Simulation summary

r2SCAN meta-GGA predicts that KTaB2O6 in Pmn2_1 has a ΔHf of -2.77 eV per atom.

r²SCAN, of the electrons alone, at long wavelengths predicts that ScClF2 in P4/mmm has a refractive index of 1.613 and a birefringence of 0.237.

r2SCAN meta-GGA predicts that SrCdGe2O6 in R3 has a crystallographic density Dx of 6.10 g/cm^3, an E_compound − E_competing phases of 86 meV/atom and an E_coh of 4.76 eV per atom.

BSE on r²SCAN gives (NF3)(BrF5) in Cm a nitrogen K-edge XANES linear dichroic signal of 17.326 Mb and an E_CBM − E_peak for the first N K-edge XANES peak (BSE) of 5.4 eV.

r2SCAN meta-GGA predicts that Ba2CaNb3O9 in P-3m1 has a minimum principal-axis plasma energy ħω_p,min of 4.36 eV, a solar absorptance αs (flat surface) of 39 %, a −ε1/ε2 at 633 nm of 2.68, a 633 nm reflectivity of 70 %, a visible light transmittance of a film 10 nm thick of 91 % and a difference in %R between polarizations (λ = 633 nm) of 3 points.

In experiments on NaSbO3 (Fd-3m), the volume is 13.27 Å³/atom (diffraction). r2SCAN meta-GGA gives NaSbO3 in Fd-3m a V/N of 13.5 A^3/atom.

r²SCAN+rVV10 gives Tl4SnS4 in P21/c a ΔHf of -0.50 eV per atom.

r²SCAN+rVV10 gives TiOF2 in Cc a static dielectric constant κ of 14.2.

Measurements on CdTe (F-43m) find a volume of 34.01 Å³/atom (diffraction). r2SCAN meta-GGA gives rock-salt cadmium telluride in Fm-3m a V/N of 28.1 A^3/atom.

r²SCAN+rVV10, from the optical spectrum gives Ta3SiC2S4 in P-3m1 an intraband plasma frequency of 3.79 eV.

r2SCAN meta-GGA gives LiCrS2 in I4_1/amd a computed E_gap of 0.54 eV.

r²SCAN+rVV10 gives TlSnS in P-3m1 a ΔHf of -0.27 eV per atom.

r²SCAN+rVV10 gives Ge7Si5 in P31m a ΔHf of 0.03 eV per atom.

r²SCAN+rVV10 gives SnGeTe2 in R3m a largest principal effective mass of holes of 0.28 m_0, a VB1–VB2 splitting at the VBM of 0.81 eV, a minimum CB to CB+1 separation ΔE_min around the CBM of 0.06 eV, a minimum energy spacing between the highest and second-highest valence bands near the band edge of 0.69 eV and a hole Fermi surface complexity factor of 6.0.

GGA-PBEsol gives TiTaB4 in Immm a PBEsol temperature derivative of pressure at constant volume and 300 K of 4.31 MPa/K.

HSE06 hybrid DFT gives RuOsGe3 in Pnc2 a computed E_gap of 1.14 eV.

r²SCAN+rVV10 gives CaPb2Po3 in P-3m1 a V/N of 35.9 A^3/atom.

GGA-PBEsol predicts that PdTiTe2 in Pmn2_1 has a crystallographic density Dx of 6.80 g/cm^3.

r²SCAN+rVV10, from the Fermi surface gives HfAl7 in P4/mmm an average plasma frequency ωp of 5.70 eV.

G0W0 from r²SCAN predicts that cubic sodium tungstate has a lowest direct QP gap from one-shot GW starting from r2SCAN of 7.87 eV and a direct QP gap minus fundamental QP gap (G_0W_0 from r2SCAN) of 0.00 eV.

r²SCAN+rVV10 predicts that CsPdPtSe3 in C2/m (gap: own, wavelength: 589, thickness: 500) has a computed optical absorption edge minus bandgap of 0.25 eV, a computed Kane parameter Ep for the transition across the lowest direct bandgap of 0.18 eV, a variation of the optical absorption onset with polarisation of 0.15 eV, a linear absorption coefficient at a wavelength of 589 nm of 28.99 per μm, a photovoltaic efficiency limit for an absorber thickness of 500 nm of 16.0 % and a n at 589 nm of 3.10.

r²SCAN+rVV10 gives SrThN2 in R-3m a total magnetic moment per atom of 0.00 μ_B/atom.

r²SCAN, quasi-harmonic to first order gives NpS2 in Fm-3m a direction-averaged linear expansion coefficient αL(300 K) computed with the r2SCAN functional of 10.6 ppm/K, a mean linear CTE (300–1000 K, r2SCAN) of 11.1 ppm/K and an average Grüneisen parameter at 300 K (r2SCAN) of 1.72.

HSE06 hybrid DFT gives RaTe3 in P-42_1m a computed smallest direct band-gap energy Eg,dir of 1.60 eV.